According to PBEsol, copper(I) chromite (CuCrO2) (space group No. 63) (uniaxially strained by -1.5% along [100]) has an a of 2.914 Å, a lattice parameter b of 4.935 Å, a c-axis lattice parameter of 11.54 Å, a D_calc of 5.908 g/cm^3, an average nearest-neighbour interatomic distance of 1.868 Å and a smallest first-neighbour distance of copper of 1.837 Å.

Experiment gives PtS2 (P-3m1) a highest zone-centre phonon of 343 cm⁻¹ (film, Raman). According to HSE06+D3, 1T-platinum disulphide (space group No. 164) ([1-100], [0001] shear strain component = +3.38%) (remark: without LO-TO splitting) has a highest optical phonon frequency at Γ of 353 cm-1.

At the HSE06 level, ZnGaAlSeTe3 (space group No. 1) (with the lattice vectors of ZnInAlSeTe3) shows a lowest optical phonon frequency at Γ (imaginary shown as negative) of 63.78 cm-1.

At the PET-MAD-S 1.6+D3(BJ) (machine-learned potential) level, LiTaRuPb (space group F-43m) shows an isotropic aggregate VP of 4.483 km s⁻¹, a speed of sound (shear waves, polycrystal) of 2.080 km s⁻¹ and an elastic Debye temperature θD of 277.6 K.

At the SG4 level, ordered Mg0.5Cd0.5Te (space group No. 115) (+2.4% equibiaxial strain in (001), other strain components zero) shows an energy difference ΔE with respect to the unstrained lattice of 9.038 meV/atom and a mean in-plane stress (negative in compression) of 1.797 GPa.

At the r2SCAN+SOC level, Sr2Au (space group No. 225) shows a volume per atom of 36.6 A^3/atom.

At the r2SCAN+rVV10 level, LaCu2InO4 (space group No. 164) (+3% biaxial strain parallel to (0001)) shows a calculated lowest direct bandgap of 0.754 eV.

At the r2SCAN level, In2CuGa3O6 (space group No. 12) (+1.5% biaxial strain parallel to (001)) shows an a of 5.228 Å, a lattice parameter b of 9.028 Å, a c-axis lattice parameter of 6.550 Å, a D_calc of 6.662 g/cm^3, an average nearest-neighbour interatomic distance of 2.015 Å and a smallest first-neighbour distance of oxygen of 1.956 Å.

At the PBEsol level, LuTa2Ru3 (space group No. 123) (remark: without LO-TO splitting) shows a highest optical phonon frequency at Γ of 198 cm-1.

According to PBEsol, ZnMg2 (space group I4/mcm) has a lowest optical phonon frequency at Γ (imaginary shown as negative) of 114.1 cm-1.

According to HSE06, wurtsalt ZnZrN2 (space group P3m1) (at 2.5 GPa) has a calculated lowest direct bandgap of 3.876 eV.

According to PET-OMAD-S (machine-learned potential), TiV5Al2C4 (space group No. 156) has a modulus of rigidity (Hill average) of 127.8 GPa, an isotropic Young's modulus in the Voigt–Reuss–Hill (VRH) scheme of 311.3 GPa, an elastic stiffness constant C11 of 345.4 GPa, an elastic stiffness constant C12 of 94.35 GPa, an elastic stiffness constant C13 of 112.9 GPa and an elastic stiffness constant C33 of 321.2 GPa.

When MoN (phase not stated) is measured, the formation enthalpy is -0.363 eV/atom. At the PET-OMat-S (machine-learned potential) level, WC-type molybdenum mononitride (space group No. 187) shows a formation enthalpy of -0.40 eV atom⁻¹.

According to TM, ZrRuCl6 (space group No. 157) (remark: doubtful: it includes the strain energy of another functional's geometry) has a formation enthalpy of -1.41 eV atom⁻¹.

At the r2SCAN level, BAl4Sb5 (space group Cm) shows a lowest optical phonon frequency at Γ (imaginary shown as negative) of 61.69 cm-1.

At the rVV10 level, ZrPtSe2Te2 (space group No. 156) shows an elastic stiffness constant C33 of 40.06 GPa, an elastic stiffness constant C44 of 17.10 GPa and an isotropic Poisson ratio (VRH) of 0.249.

At the r2SCAN level, LaRhAs (space group No. 109) shows a D(E) averaged from about 0.2 eV below to about 0.2 eV above EF of 0.530 states/eV per atom.

According to r2SCAN, ordered Sr0.5Ca0.5FBr (space group No. 2) has a calculated lowest direct bandgap of 5.425 eV.

At the MACE-MPA-0 (machine-learned potential) level, ordered InSn0.5Ge0.5S2 (space group No. 10) shows a formation enthalpy of -0.35 eV atom⁻¹.

At the HSEsol level, Sr2Ni2InSn5 (space group No. 38) (remark: doubtful) shows a SrNiSn3–SrNiIn3 mixing energy (I4mm endmembers as reference) of -13.61 meV/atom.

At the PBEsol level, ordered Ga0.5Al0.5P0.5Sb0.5 (space group No. 25) shows a formation enthalpy of -0.24 eV atom⁻¹.

At the rSCAN level, PtCuAl6 (space group No. 123) shows a D(E) averaged from about 0.2 eV below to about 0.2 eV above EF of 0.370 states/eV per atom.

According to PBEsol, ordered Mg0.5Hg0.5Se (space group No. 31) has a volume per atom of 25.3 A^3/atom.

According to PET-OMat-S (machine-learned potential), RuRh2Al4 (space group Cmmm) has a modulus of rigidity (Hill average) of 79.31 GPa, an isotropic Young's modulus in the Voigt–Reuss–Hill (VRH) scheme of 203.7 GPa, an isotropic Poisson ratio (VRH) of 0.284, an isotropic aggregate VP of 6.334 km s⁻¹, a speed of sound (shear waves, polycrystal) of 3.477 km s⁻¹ and an elastic Debye temperature θD of 467.9 K.

At the PBEsol+SOC level, CrPt (space group No. 123) (remark: not the ground state; doubtful) shows a magnetic moment of 0.43 Bohr magnetons per atom.

According to r2SCAN, Ca3CdO4 (space group No. 47) (-1.5% biaxial strain parallel to (001)) has an energy difference ΔE with respect to the unstrained lattice of 4.844 meV/atom and a mean in-plane stress (negative in compression) of -3.883 GPa.

At the r2SCAN level, Ga4P3As (space group P3m1) shows a static k value of 11.5.

According to r2SCAN, Ta3CN2 (space group Amm2) has a calculated VBM–CBM gap of 0.00 eV.

At the WC level, BaNi2Cd (space group R-3m) (on the lattice of BaRh2Cd) shows a D(E) averaged from about 0.2 eV below to about 0.2 eV above EF of 0.756 states/eV per atom and a Fermi-surface average of vF of 4.154 10⁵ m/s.

At the HISS level, ordered Sr0.5Ca0.5AuGa (space group No. 164) (uniaxially strained by -1.5% along [1-100]) shows a calculated VBM–CBM gap of 0.00 eV.

According to PBEsol+DMFT, MoVSe2Te2 (space group No. 156) has a highest long-lived on-site d-electron moment in the paramagnetic (PM) phase of 0.719 μ_B, a largest equal-time local magnetic moment of any d shell of 1.959 μ_B and a quasi-particle mass in units of the bare band mass of 1.709.

At the r2SCAN level, Ru2Ni (space group P-3m1) (+0.8% biaxial strain in the (0001) plane) shows a D(E) averaged from about 0.2 eV below to about 0.2 eV above EF of 1.364 states/eV per atom, a Fermi-surface average of vF of 3.730 10⁵ m/s, an intraband plasma frequency ωp (isotropic average) of 7.443 eV, an intraband plasma frequency ωp (E ∥ ab) of 8.031 eV, an intraband plasma frequency ωp (E ∥ c) of 6.097 eV and a mean ρ0 × λ over crystal directions of 4.419 10⁻¹⁶ Ω m².